Relaxed structures from a DFT study of Sr on Ge's site in GeSe2 (I-42d)

They can include metastable forms and reference structures, such as a clean host or a free molecule. Learned potentials proposed many of the starting structures, and made any amorphous part.

A periodic cell (Ge15Se32Sr, charge -1, atomic moments summing to 0.7 μB), relaxed in r2SCAN+rVV10:
48
Lattice="-11.5864 0 0 0 -11.5864 0 -5.7932 -5.7932 9.6418" pbc="T T T"
Sr -11.925 -11.434 0.71
Se -4.36 -4.433 1.05
Se -7.247 -7.305 1.061
Se -1.793 -2.405 1.127
Se -4.415 -10.16 1.249
Se -10.068 -4.488 1.237
Se -7.207 -1.49 1.173
Se -9.736 -9.643 1.328
Se -1.305 -7.191 1.29
Ge -5.724 -2.945 2.292
Ge -5.804 -8.619 2.4
Ge -11.264 -8.474 2.518
Ge -11.704 -3.287 2.479
Se -10.306 -13.163 3.405
Se -4.113 -13.223 3.48
Se -4.237 -7.219 3.503
Se -7.189 -4.312 3.548
Se -12.799 -10.027 3.604
Se -7.159 -9.967 3.779
Se -12.96 -4.68 3.942
Se -10.136 -7.015 3.994
Ge -2.889 -8.737 4.744
Ge -8.682 -2.823 4.672
Ge -14.437 -3.124 4.901
Ge -8.597 -8.502 4.978
Se -7.232 -12.878 5.727
Se -4.344 -10.28 5.789
Se -10.124 -4.207 5.888
Se -13.018 -13.11 5.97
Se -10.047 -10.044 6.1
Se -13.104 -7.343 6.059
Se -4.374 -4.425 6.135
Se -7.176 -7.09 6.216
Ge -14.489 -11.641 7.098
Ge -8.626 -11.585 7.166
Ge -8.621 -5.465 7.255
Ge -14.614 -6.006 7.358
Se -13.068 -16.029 8.347
Se -7.377 -15.513 8.344
Se -15.913 -13.111 8.288
Se -13.072 -10.208 8.342
Se -7.028 -10.199 8.281
Se -10.01 -13.066 8.401
Se -10.051 -7.059 8.371
Se -15.921 -7.376 8.605
Ge -11.6 -11.659 9.505
Ge -17.265 -11.678 9.596
Ge -11.609 -5.786 9.605

A periodic cell (Ge31Se64Sr, charge +3, atomic moments summing to 0.7 μB), relaxed in r2SCAN+rVV10:
96
Lattice="0 -11.5864 -9.6418 -11.5864 0 -9.6418 11.5864 0 -9.6418" pbc="T T T"
Se -1.378 -10.178 -25.375
Ge -2.749 -8.682 -24.138
Se -4.191 -10.137 -22.962
Se 1.463 -10.117 -22.911
Se -1.385 -7.187 -22.934
Ge 2.896 -11.572 -21.711
Ge 2.828 -5.883 -21.653
Se -7.077 -9.973 -20.665
Se -4.389 -7.211 -20.624
Se -1.377 -10.137 -20.519
Se -1.499 -4.344 -20.519
Se 4.335 -10.188 -20.407
Se 1.387 -7.298 -20.434
Se 8.794 -10.133 -20.036
Ge -5.706 -11.51 -19.371
Ge 0.046 -11.565 -19.272
Ge -0.067 -5.801 -19.311
Se 0.526 -0.524 -19.27
Ge 5.714 -5.806 -19.196
Se -7.193 -7.261 -18.172
Se -1.344 -1.339 -18.182
Se -9.975 -10.299 -18.054
Se -4.294 -10.074 -18.128
Se -1.544 -7.233 -18.115
Se -4.391 -4.354 -18.058
Se 1.354 -4.299 -18.145
Se 1.419 -10.081 -18.024
Se 4.352 -7.383 -17.985
Se 7.14 -10.553 -17.793
Ge -11.471 -8.782 -16.907
Ge -0.11 -8.661 -16.897
Ge -5.755 -8.648 -16.919
Ge -0.106 -2.953 -16.865
Ge 5.888 -8.717 -16.799
Ge -5.854 -2.991 -16.787
Se -7.263 -10.088 -15.793
Se -10.082 -7.275 -15.751
Se 4.264 -4.231 -15.781
Se 7.368 -7.267 -15.722
Se -4.316 -7.235 -15.672
Se 1.293 -7.1 -15.747
Se -1.542 -4.409 -15.669
Se 1.3 -1.433 -15.697
Se -1.41 -10.128 -15.555
Se -7.274 -4.45 -15.576
Se -4.391 -1.556 -15.576
Se 4.272 -10.066 -15.489
Ge 2.83 -2.803 -14.556
Ge -8.658 -8.702 -14.473
Ge 2.753 -8.442 -14.548
Ge -3.036 -8.793 -14.439
Ge -8.761 -3.014 -14.423
Ge -2.915 -2.978 -14.373
Se 1.603 -10.317 -13.504
Se -4.652 -10.238 -13.527
Se 7.225 -4.332 -13.354
Se 4.309 -7.171 -13.324
Se 1.434 -4.271 -13.307
Se -1.408 -1.528 -13.255
Se 4.299 -1.409 -13.345
Se -7.255 -7.288 -13.194
Se -10.205 -4.413 -13.195
Se -4.351 -4.436 -13.159
Se -1.572 -7.381 -13.131
Ge 3.769 -11.129 -12.914
Se -7.308 -1.785 -12.911
Ge 3 -5.57 -12.157
Ge 8.678 -5.764 -12.138
Ge 8.173 -0.067 -12.054
Ge -2.787 -0.015 -12.078
Ge -2.951 -5.859 -11.895
Sr -0.038 -9.337 -11.025
Se 4.43 -4.215 -10.89
Se 6.887 -1.676 -10.897
Se -4.313 -1.407 -10.912
Se -1.473 -4.348 -10.807
Se 1.487 -1.424 -10.829
Se -4.446 -7.278 -10.726
Se 1.729 -6.953 -10.688
Se -7.405 -4.425 -10.71
Ge 5.807 -5.767 -9.719
Ge 0.048 -5.663 -9.587
Ge 5.588 -0.215 -9.59
Se -1.3 -7.395 -8.623
Se -7.23 -1.347 -8.594
Se -4.42 -4.33 -8.431
Se -1.427 -1.397 -8.431
Se 1.461 -4.272 -8.338
Se 4.194 -1.543 -8.24
Ge -5.838 -2.806 -7.305
Ge -0.013 -2.821 -7.187
Se -4.368 -1.388 -6.104
Se -1.437 -4.248 -5.969
Se 1.448 -1.455 -5.905
Ge -2.948 -2.812 -4.842
Se -1.666 -1.317 -3.457

A periodic cell (Ge15Se32Sr, charge +3, atomic moments summing to 0.6 μB), relaxed in r2SCAN+rVV10 with forces of up to 0.11 eV/Å left:
48
Lattice="-11.5864 0 0 0 -11.5864 0 -5.7932 -5.7932 9.6418" pbc="T T T"
Ge -11.418 -6.082 0.071
Ge -5.901 -5.911 0.127
Se -0.363 -1.954 0.094
Se -7.308 -1.452 0.934
Se -4.739 -9.956 1.132
Se -4.401 -4.363 1.129
Sr -2.136 -11.322 1.155
Se -1.339 -7.476 1.309
Se -7.395 -7.234 1.421
Se -9.866 -4.829 1.356
Se -9.869 -10.167 1.488
Ge -11.221 -3.051 2.119
Ge -5.77 -2.76 2.195
Ge -11.437 -8.732 2.624
Ge -5.974 -8.634 2.66
Se -13 -4.204 3.164
Se -4.242 -12.856 3.314
Se -10.051 -12.997 3.381
Se -7.123 -4.219 3.502
Se -4.271 -7.335 3.653
Se -12.832 -10.214 3.89
Se -7.249 -10.197 3.888
Se -10.093 -7.317 3.932
Ge -2.777 -2.787 4.489
Ge -8.791 -2.97 4.596
Ge -14.528 -8.816 4.933
Ge -8.65 -8.759 5.142
Se -4.232 -4.303 5.548
Se -10.308 -4.38 5.685
Se -12.988 -13.076 5.894
Se -4.374 -10.276 6.1
Se -7.2 -7.143 6.13
Se -13.128 -7.367 6.178
Se -7.422 -13.433 6.298
Se -10.098 -10.253 6.291
Ge -14.544 -5.655 7.049
Ge -8.691 -5.486 6.974
Ge -14.477 -11.767 7.213
Ge -8.78 -11.715 7.565
Se -7.064 -15.402 7.723
Se -12.985 -15.8 8.119
Se -15.86 -13.303 8.389
Se -13.039 -10.329 8.416
Se -7.057 -10.391 8.497
Se -9.841 -6.892 8.547
Se -10.158 -13.209 8.71
Se -16.466 -5.677 9.275
Ge -11.748 -5.701 9.445

A periodic cell (Ge15Se32Sr, charge -2), relaxed in r2SCAN+rVV10 with forces of up to 0.11 eV/Å left:
48
Lattice="-11.5864 0 0 0 -11.5864 0 -5.7932 -5.7932 9.6418" pbc="T T T"
Sr -11.552 -11.538 0.028
Ge -5.796 -11.591 0.055
Se -4.355 -4.297 1.143
Se -7.242 -7.272 1.165
Se -10.275 -4.362 1.248
Se -1.861 -1.815 1.244
Se -4.389 -10.163 1.319
Se -9.681 -9.709 1.3
Se -1.328 -7.26 1.257
Se -7.223 -1.453 1.285
Ge -11.279 -8.572 2.428
Ge -11.904 -3.004 2.398
Ge -5.796 -2.936 2.449
Ge -5.805 -8.649 2.461
Se -10.33 -13.08 3.421
Se -12.833 -10.111 3.448
Se -4.233 -7.248 3.541
Se -7.327 -4.358 3.561
Se -4.455 -13.165 3.842
Se -10.075 -7.086 3.85
Se -13.117 -4.503 3.798
Se -7.145 -10.011 3.859
Ge -14.346 -8.75 4.675
Ge -8.817 -2.849 4.665
Ge -8.639 -8.554 4.998
Ge -14.546 -3.042 4.968
Se -7.364 -12.928 5.782
Se -4.234 -10.231 5.804
Se -12.89 -7.305 5.835
Se -10.282 -4.25 5.852
Se -13.033 -13.131 6.059
Se -10.143 -10.048 6.102
Se -7.264 -7.057 6.221
Se -4.33 -4.54 6.211
Ge -14.446 -11.592 7.171
Ge -8.729 -11.609 7.187
Ge -14.382 -6.087 7.235
Ge -8.777 -5.471 7.241
Se -15.938 -13.017 8.328
Se -7.227 -10.201 8.347
Se -13.03 -16.06 8.396
Se -7.614 -15.488 8.38
Se -15.534 -7.652 8.395
Se -10.127 -7.1 8.39
Se -10.104 -13.044 8.486
Se -13.071 -10.159 8.467
Ge -11.586 -11.592 9.64
Ge -5.791 -11.615 9.594

A periodic cell (Ge15Se32Sr, charge +4), relaxed in HSE06:
48
Lattice="-11.5864 0 0 0 -11.5864 0 -5.7932 -5.7932 9.6418" pbc="T T T"
Ge -11.531 -5.72 0.177
Se -11.069 -0.621 0.26
Se -4.231 -10.625 1.105
Se -1.245 -7.474 1.139
Se -7.144 -7.316 1.063
Se -4.415 -4.25 1.225
Se -7.402 -1.393 1.216
Se -9.967 -10.443 1.446
Se -1.289 -1.485 1.413
Se -10.13 -4.385 1.497
Ge -5.616 -8.595 2.254
Ge -5.919 -2.855 2.377
Ge -11.437 -8.863 2.519
Ge -11.52 -2.958 2.716
Se -4.104 -7.232 3.376
Se -9.944 -7.359 3.54
Se -4.569 -12.907 3.589
Se -13.005 -10.234 3.618
Se -6.916 -10.028 3.588
Se -7.177 -4.349 3.666
Se -13.269 -4.279 3.844
Se -10.121 -13.07 3.893
Ge -2.889 -8.746 4.719
Ge -3.186 -14.266 4.848
Ge -8.411 -8.628 4.841
Ge -8.67 -3.02 4.914
Se -10.224 -4.634 5.622
Se -4.312 -4.572 5.839
Se -9.799 -10.224 5.882
Se -4.378 -10.08 5.98
Se -13.177 -13.063 6.072
Se -13.021 -7.526 6.163
Se -7.218 -13.325 6.308
Se -7.219 -7.123 6.296
Ge -13.67 -5.321 6.259
Ge -14.439 -11.393 7.184
Ge -9.101 -5.974 7.195
Ge -8.56 -11.607 7.336
Se -12.884 -15.879 8.232
Se -10.413 -7.565 8.269
Se -10.248 -12.878 8.365
Sr -5.792 -15.236 8.52
Se -7.154 -10.148 8.542
Se -13.071 -9.986 8.454
Se -15.653 -12.759 8.694
Se -8.857 -15.731 8.813
Ge -11.76 -6.038 9.419
Ge -11.622 -11.445 9.608

A periodic cell (Ge15Se32Sr, charge +3, net moment 1 μB), relaxed in HSE06:
48
Lattice="-11.5864 0 0 0 -11.5864 0 -5.7932 -5.7932 9.6418" pbc="T T T"
Ge -5.814 -11.568 0.137
Ge -11.602 -5.763 0.121
Ge -5.744 -5.888 0.361
Se -10.754 -10.924 0.942
Se -0.938 -0.903 1.036
Se -1.424 -7.402 1.113
Se -4.367 -10.165 1.339
Se -10.158 -4.301 1.286
Se -7.278 -1.347 1.37
Se -7.246 -7.34 1.475
Se -4.395 -4.283 1.461
Ge -11.717 -9.078 2.183
Ge -11.475 -2.64 2.356
Ge -5.778 -8.788 2.631
Ge -5.874 -2.811 2.582
Se -10.044 -7.816 3.213
Se -13.159 -3.93 3.354
Se -10.043 -12.868 3.632
Se -13.208 -10.284 3.573
Se -4.35 -7.203 3.69
Se -7.297 -4.28 3.749
Se -4.531 -12.9 3.863
Se -6.957 -10.257 4.082
Ge -14.177 -8.441 4.617
Ge -14.467 -14.228 4.84
Ge -8.793 -9.005 4.837
Ge -8.882 -2.908 4.839
Se -12.494 -7.001 5.372
Se -7.835 -6.97 5.664
Se -10.608 -4.24 5.7
Se -4.001 -4.506 5.913
Se -13.037 -12.856 6.128
Se -10.217 -10.28 6.197
Se -7.443 -13.333 6.378
Se -15.502 -9.392 6.538
Ge -13.898 -5.892 6.883
Ge -9.239 -5.571 7.054
Ge -8.787 -11.657 7.486
Ge -14.329 -11.473 7.536
Sr -5.843 -6.223 7.732
Se -7.869 -15.654 8.231
Se -14.854 -7.77 8.168
Se -15.962 -12.889 8.422
Se -13.116 -16.021 8.53
Se -10.23 -7.164 8.469
Se -7.299 -10.162 8.571
Se -10.139 -13.091 8.759
Se -12.831 -10.174 8.765

A periodic cell (Ge15Se32Sr, charge +2), relaxed in HSE06 with forces of up to 0.12 eV/Å left:
48
Lattice="-11.5864 0 0 0 -11.5864 0 -5.7932 -5.7932 9.6418" pbc="T T T"
Ge -5.836 -11.578 0.138
Ge -11.615 -5.752 0.107
Ge -5.713 -5.918 0.333
Se -10.74 -10.984 0.952
Se -0.933 -0.946 1.029
Se -1.413 -7.432 1.073
Se -4.402 -10.113 1.302
Se -10.151 -4.331 1.302
Se -7.301 -1.329 1.411
Se -7.259 -7.306 1.465
Se -4.412 -4.281 1.45
Ge -11.705 -9.109 2.144
Ge -11.462 -2.653 2.376
Ge -5.831 -8.794 2.633
Ge -5.892 -2.82 2.593
Se -10.041 -7.827 3.174
Se -13.118 -3.986 3.386
Se -13.221 -10.28 3.55
Se -10.037 -12.89 3.655
Se -4.379 -7.197 3.668
Se -4.469 -12.899 3.785
Se -7.282 -4.255 3.829
Se -6.987 -10.28 4.08
Ge -14.182 -8.416 4.575
Ge -14.458 -14.26 4.814
Ge -8.809 -8.994 4.835
Ge -8.829 -14.429 4.956
Se -12.495 -6.979 5.336
Se -7.879 -6.965 5.651
Se -10.531 -4.19 5.849
Se -4.016 -4.497 5.935
Se -13.037 -12.853 6.094
Se -7.396 -13.012 6.193
Se -10.26 -10.172 6.247
Se -15.464 -9.38 6.524
Ge -13.894 -5.88 6.871
Ge -9.207 -5.607 7.198
Ge -8.789 -11.591 7.45
Ge -14.325 -11.483 7.521
Sr -5.862 -6.34 7.703
Se -14.796 -7.783 8.155
Se -7.792 -15.914 8.424
Se -15.997 -12.871 8.37
Se -10.427 -7.24 8.404
Se -13.155 -16.021 8.547
Se -7.323 -10.109 8.621
Se -10.076 -13.094 8.728
Se -12.81 -10.192 8.746

A periodic cell (Ge15Se32Sr, charge +1, net moment 1 μB), relaxed in HSE06:
48
Lattice="-11.5864 0 0 0 -11.5864 0 -5.7932 -5.7932 9.6418" pbc="T T T"
Ge -5.602 -11.518 0.038
Ge -5.771 -5.761 0.128
Ge -0.111 -5.915 0.175
Se -10.989 -10.781 1.091
Se -10.372 -4.129 1.05
Se -7 -1.456 1.19
Se -4.213 -10.108 1.322
Se -1.61 -7.35 1.284
Se -7.178 -7.257 1.305
Se -4.257 -4.384 1.322
Se -1.108 -0.832 1.279
Ge -11.905 -8.981 2.429
Ge -5.741 -8.716 2.478
Ge -5.621 -2.843 2.478
Ge -11.575 -2.621 2.473
Se -10.197 -7.593 3.253
Se -9.935 -12.924 3.547
Se -7.165 -10.247 3.602
Se -7.143 -4.272 3.586
Se -13.038 -4.071 3.587
Se -4.309 -12.952 3.729
Se -4.409 -7.252 3.78
Se -13.241 -10.195 3.915
Ge -8.798 -8.895 4.621
Ge -8.62 -2.876 4.744
Ge -14.473 -14.346 4.956
Ge -14.496 -8.573 5.029
Se -7.542 -7.092 5.525
Se -12.883 -7.072 5.823
Se -10.21 -4.194 5.858
Se -10.208 -10.15 6.037
Se -7.279 -13.035 6.066
Se -4.174 -4.354 6.136
Se -13.082 -12.934 6.23
Se -4.359 -10.024 6.284
Ge -8.782 -5.655 7.003
Ge -8.857 -11.709 7.18
Ge -14.137 -5.681 7.276
Ge -14.512 -11.517 7.481
Se -6.85 -16.316 7.982
Sr -6.081 -7.874 8.072
Se -12.634 -15.809 8.365
Se -9.926 -7.133 8.434
Se -10.285 -13.052 8.455
Se -15.964 -13.021 8.597
Se -7.529 -10.418 8.666
Se -13.057 -10.091 8.663
Se -15.098 -6.96 8.861

A periodic cell (Ge15Se32Sr), relaxed in HSE06 with forces of up to 0.10 eV/Å left:
48
Lattice="-11.5864 0 0 0 -11.5864 0 -5.7932 -5.7932 9.6418" pbc="T T T"
Ge -5.599 -11.57 0.007
Ge -5.767 -5.77 0.142
Ge -11.681 -5.866 0.185
Se -10.858 -10.78 1.14
Se -10.346 -4.122 1.108
Se -6.988 -1.457 1.243
Se -1.026 -0.776 1.242
Se -4.222 -10.124 1.283
Se -1.583 -7.35 1.252
Se -7.177 -7.276 1.301
Se -4.267 -4.4 1.357
Ge -11.864 -8.991 2.384
Ge -5.764 -8.778 2.464
Ge -5.608 -2.838 2.527
Ge -11.556 -2.566 2.478
Se -10.201 -7.589 3.252
Se -7.231 -10.306 3.542
Se -9.882 -12.923 3.568
Se -7.112 -4.271 3.645
Se -13.01 -4.049 3.562
Se -4.267 -12.945 3.752
Se -4.438 -7.302 3.76
Se -13.227 -10.194 3.863
Ge -8.792 -8.902 4.604
Ge -8.645 -2.909 4.793
Ge -14.437 -14.365 4.971
Ge -14.488 -8.588 4.997
Se -7.604 -7.081 5.496
Se -12.9 -7.038 5.746
Se -10.264 -4.256 5.796
Se -10.204 -10.149 6.034
Se -7.296 -13.072 6.116
Se -13.065 -12.92 6.241
Se -4.168 -4.288 6.194
Se -4.347 -10.015 6.276
Ge -8.835 -5.656 7.043
Ge -8.834 -11.677 7.196
Ge -14.142 -5.681 7.255
Ge -14.498 -11.496 7.479
Sr -6.142 -7.69 8.048
Se -7.093 -16.315 8.117
Se -10.078 -7.228 8.329
Se -12.665 -15.828 8.403
Se -10.231 -13.037 8.49
Se -15.96 -12.984 8.601
Se -7.473 -10.357 8.633
Se -13.041 -10.084 8.684
Se -15.039 -7.074 8.787

A periodic cell (Ge15Se32Sr, charge -1, net moment 1 μB), relaxed in HSE06:
48
Lattice="-11.5864 0 0 0 -11.5864 0 -5.7932 -5.7932 9.6418" pbc="T T T"
Ge -5.577 -11.569 0.024
Ge -0.063 -5.865 0.094
Ge -5.727 -5.782 0.07
Se -10.661 -10.535 1.093
Se -10.395 -4.123 1.091
Se -4.177 -10.118 1.273
Se -7.127 -7.267 1.262
Se -1.514 -7.258 1.285
Se -4.248 -4.366 1.264
Se -6.986 -1.424 1.273
Se -1.384 -1.005 1.583
Ge -11.682 -8.883 2.327
Ge -5.709 -8.751 2.443
Ge -5.63 -2.888 2.493
Ge -11.738 -2.708 2.498
Se -10.167 -7.405 3.387
Se -10.003 -13.007 3.467
Se -7.223 -10.214 3.54
Se -7.166 -4.324 3.558
Se -4.392 -7.282 3.742
Se -13.042 -4.25 3.704
Se -4.325 -13.057 3.825
Se -13.123 -10.104 3.758
Ge -8.738 -8.784 4.634
Ge -8.675 -2.903 4.692
Ge -14.461 -14.478 5.008
Ge -14.437 -8.601 4.959
Se -7.481 -7.074 5.662
Se -10.257 -4.279 5.729
Se -12.9 -7.081 5.835
Se -7.303 -13.056 5.981
Se -10.169 -10.123 5.971
Se -13.054 -12.98 6.189
Se -4.304 -10.046 6.193
Se -4.206 -4.349 6.282
Ge -8.813 -11.672 7.112
Ge -8.826 -5.583 7.054
Ge -14.195 -5.764 7.332
Ge -14.483 -11.526 7.392
Se -7.224 -16.157 8.259
Se -10.079 -7.202 8.294
Se -12.714 -15.872 8.446
Se -10.174 -13.047 8.436
Se -7.359 -10.356 8.439
Sr -6.367 -7.459 8.471
Se -15.914 -13.014 8.56
Se -13.024 -10.121 8.617
Se -15.108 -7.22 8.783

A periodic cell (Ge15Se32Sr, charge -2), relaxed in HSE06:
48
Lattice="-11.5864 0 0 0 -11.5864 0 -5.7932 -5.7932 9.6418" pbc="T T T"
Ge -5.791 -11.582 0.05
Se -4.353 -4.307 1.143
Se -7.22 -7.276 1.164
Se -10.288 -4.354 1.244
Se -1.845 -1.798 1.221
Se -4.388 -10.159 1.313
Se -9.726 -9.751 1.282
Se -1.317 -7.274 1.257
Se -7.194 -1.461 1.269
Ge -11.282 -8.587 2.429
Ge -11.911 -2.998 2.38
Ge -5.786 -2.941 2.437
Ge -5.795 -8.651 2.456
Se -10.336 -13.091 3.392
Se -12.841 -10.087 3.468
Se -4.228 -7.262 3.541
Se -7.348 -4.328 3.532
Se -4.455 -13.184 3.842
Se -10.082 -7.098 3.838
Se -13.116 -4.475 3.798
Se -7.139 -9.989 3.858
Ge -8.83 -2.836 4.644
Ge -14.346 -8.74 4.69
Ge -8.644 -8.55 4.983
Ge -14.55 -3.042 4.973
Se -7.386 -12.917 5.761
Se -4.216 -10.226 5.818
Se -12.876 -7.295 5.81
Se -10.285 -4.256 5.804
Se -13.059 -13.147 6.084
Se -10.127 -10.025 6.116
Se -7.299 -7.034 6.202
Se -4.286 -4.565 6.218
Ge -14.454 -11.595 7.187
Ge -8.735 -11.608 7.18
Ge -14.347 -6.106 7.241
Ge -8.801 -5.455 7.215
Se -13.028 -16.063 8.394
Se -7.644 -15.48 8.361
Se -15.929 -13.004 8.363
Se -7.238 -10.221 8.355
Se -15.495 -7.642 8.434
Se -10.121 -7.073 8.387
Se -10.1 -13.033 8.485
Se -13.068 -10.171 8.467
Sr -5.786 -17.339 9.591
Ge -11.581 -11.591 9.635
Ge -5.798 -11.614 9.607

A periodic cell (Ge15Se32Sr, charge -1, net moment 1 μB), relaxed in HSE06:
48
Lattice="-11.5864 0 0 0 -11.5864 0 -5.7932 -5.7932 9.6418" pbc="T T T"
Sr -11.726 -11.546 0.404
Se -7.244 -7.298 1.095
Se -4.378 -4.392 1.088
Se -4.397 -10.136 1.248
Se -10.249 -4.317 1.209
Se -7.195 -1.448 1.211
Se -9.738 -9.663 1.295
Se -1.334 -7.206 1.268
Se -1.987 -2.11 1.371
Ge -5.755 -2.929 2.322
Ge -5.802 -8.634 2.409
Ge -11.291 -8.5 2.454
Ge -11.838 -3.171 2.539
Se -4.098 -13.227 3.506
Se -10.365 -13.119 3.45
Se -12.81 -10.044 3.507
Se -4.233 -7.256 3.51
Se -7.23 -4.262 3.579
Se -7.166 -9.958 3.796
Se -10.124 -7.029 3.888
Se -13.026 -4.638 3.942
Ge -8.75 -14.388 4.689
Ge -2.832 -8.756 4.699
Ge -8.636 -8.5 4.951
Ge -14.46 -3.11 4.989
Se -7.307 -12.866 5.762
Se -4.293 -10.27 5.78
Se -13.006 -7.333 5.926
Se -10.18 -4.225 5.863
Se -13.039 -13.112 6.038
Se -10.108 -10.008 6.063
Se -7.243 -7.068 6.196
Se -4.358 -4.462 6.197
Ge -14.491 -11.607 7.143
Ge -8.688 -11.526 7.16
Ge -8.692 -5.473 7.238
Ge -14.496 -6.058 7.278
Se -7.155 -10.16 8.337
Se -13.068 -16.058 8.357
Se -7.469 -15.535 8.364
Se -15.933 -13.024 8.354
Se -10.046 -13 8.413
Se -13.09 -10.185 8.404
Se -10.082 -7.064 8.378
Se -15.739 -7.517 8.479
Ge -11.589 -17.355 9.628
Ge -11.614 -11.63 9.553
Ge -5.774 -11.613 9.599

A periodic cell (Ge15Se32Sr, charge +4), relaxed in DD-RSH-CAM with forces of up to 0.11 eV/Å left:
48
Lattice="-11.5864 0 0 0 -11.5864 0 -5.7932 -5.7932 9.6418" pbc="T T T"
Ge -11.534 -5.722 0.179
Se -11.073 -0.617 0.265
Se -4.234 -10.627 1.1
Se -1.243 -7.478 1.142
Se -7.142 -7.314 1.066
Se -4.421 -4.249 1.225
Se -7.395 -1.392 1.216
Se -9.972 -10.445 1.446
Se -1.287 -1.483 1.419
Se -10.136 -4.387 1.498
Ge -5.614 -8.594 2.251
Ge -5.92 -2.855 2.381
Ge -11.435 -8.863 2.522
Ge -11.52 -2.959 2.717
Se -4.102 -7.235 3.373
Se -9.942 -7.359 3.536
Se -4.57 -12.906 3.59
Se -13.003 -10.231 3.62
Se -6.911 -10.024 3.588
Se -7.18 -4.348 3.666
Se -13.271 -4.276 3.845
Se -10.121 -13.072 3.891
Ge -2.889 -8.746 4.718
Ge -3.188 -14.264 4.847
Ge -8.411 -8.628 4.837
Ge -8.672 -3.021 4.911
Se -10.221 -4.635 5.622
Se -4.308 -4.567 5.843
Se -9.788 -10.226 5.884
Se -4.373 -10.079 5.983
Se -13.178 -13.06 6.066
Se -13.023 -7.523 6.157
Se -7.221 -13.33 6.308
Se -7.223 -7.125 6.297
Ge -13.668 -5.318 6.257
Ge -14.438 -11.395 7.184
Ge -9.104 -5.977 7.196
Ge -8.558 -11.611 7.34
Se -12.886 -15.879 8.23
Se -10.415 -7.565 8.271
Se -10.248 -12.876 8.369
Sr -5.792 -15.237 8.519
Se -7.153 -10.15 8.543
Se -13.071 -9.989 8.453
Se -15.659 -12.755 8.69
Se -8.855 -15.736 8.815
Ge -11.762 -6.036 9.414
Ge -11.623 -11.445 9.608

A periodic cell (Ge15Se32Sr, charge +3, net moment 1 μB), relaxed in DD-RSH-CAM with forces of up to 0.12 eV/Å left:
48
Lattice="-11.5864 0 0 0 -11.5864 0 -5.7932 -5.7932 9.6418" pbc="T T T"
Ge -5.817 -11.568 0.138
Ge -11.603 -5.764 0.123
Ge -5.746 -5.885 0.36
Se -10.758 -10.926 0.943
Se -0.933 -0.905 1.038
Se -1.418 -7.406 1.115
Se -4.37 -10.167 1.338
Se -10.16 -4.301 1.283
Se -7.273 -1.351 1.372
Se -7.239 -7.34 1.476
Se -4.398 -4.284 1.462
Ge -11.714 -9.08 2.185
Ge -11.475 -2.642 2.358
Ge -5.776 -8.789 2.631
Ge -5.874 -2.814 2.585
Se -10.042 -7.816 3.211
Se -13.16 -3.925 3.358
Se -10.044 -12.868 3.629
Se -13.206 -10.282 3.572
Se -4.348 -7.203 3.685
Se -7.301 -4.277 3.751
Se -4.535 -12.901 3.865
Se -6.959 -10.253 4.081
Ge -14.179 -8.443 4.613
Ge -8.883 -14.49 4.838
Ge -14.472 -14.228 4.841
Ge -8.794 -9.004 4.837
Se -12.499 -7.001 5.367
Se -7.835 -6.975 5.67
Se -10.602 -4.243 5.699
Se -3.997 -4.507 5.917
Se -13.039 -12.856 6.124
Se -10.215 -10.281 6.195
Se -7.444 -13.33 6.374
Se -15.493 -9.392 6.54
Ge -13.897 -5.895 6.883
Ge -9.239 -5.574 7.054
Ge -8.787 -11.657 7.484
Ge -14.327 -11.475 7.536
Sr -5.843 -6.22 7.734
Se -7.873 -15.656 8.231
Se -14.858 -7.768 8.168
Se -15.962 -12.885 8.423
Se -13.117 -16.024 8.528
Se -10.232 -7.161 8.471
Se -7.299 -10.165 8.571
Se -10.141 -13.084 8.759
Se -12.833 -10.174 8.764

A periodic cell (Ge15Se32Sr, charge +2), relaxed in DD-RSH-CAM with forces of up to 0.14 eV/Å left:
48
Lattice="-11.5864 0 0 0 -11.5864 0 -5.7932 -5.7932 9.6418" pbc="T T T"
Ge -5.837 -11.58 0.141
Ge -11.611 -5.749 0.11
Ge -5.713 -5.912 0.335
Se -10.743 -10.985 0.949
Se -0.931 -0.949 1.033
Se -1.406 -7.432 1.068
Se -4.405 -10.116 1.298
Se -10.149 -4.332 1.304
Se -4.41 -4.282 1.45
Se -7.294 -1.335 1.412
Se -7.251 -7.308 1.458
Ge -11.703 -9.109 2.138
Ge -11.463 -2.657 2.376
Ge -5.827 -8.793 2.626
Ge -5.889 -2.823 2.592
Se -10.044 -7.836 3.172
Se -13.12 -3.97 3.392
Se -13.216 -10.273 3.542
Se -10.036 -12.901 3.655
Se -4.373 -7.205 3.665
Se -4.474 -12.911 3.796
Se -7.286 -4.242 3.832
Se -6.99 -10.268 4.072
Ge -14.179 -8.421 4.572
Ge -14.463 -14.262 4.827
Ge -8.812 -8.995 4.835
Ge -8.828 -14.424 4.966
Se -12.505 -6.976 5.329
Se -7.884 -6.97 5.654
Se -4.017 -4.5 5.939
Se -10.525 -4.188 5.854
Se -13.035 -12.863 6.099
Se -7.389 -13.009 6.193
Se -10.268 -10.168 6.239
Se -15.464 -9.38 6.525
Ge -13.897 -5.883 6.87
Ge -9.205 -5.606 7.198
Ge -8.793 -11.587 7.433
Ge -14.318 -11.484 7.514
Sr -5.857 -6.345 7.714
Se -14.81 -7.773 8.162
Se -7.794 -15.911 8.42
Se -15.991 -12.859 8.37
Se -10.418 -7.235 8.411
Se -13.16 -16.031 8.549
Se -7.326 -10.123 8.617
Se -10.079 -13.075 8.723
Se -12.817 -10.197 8.75
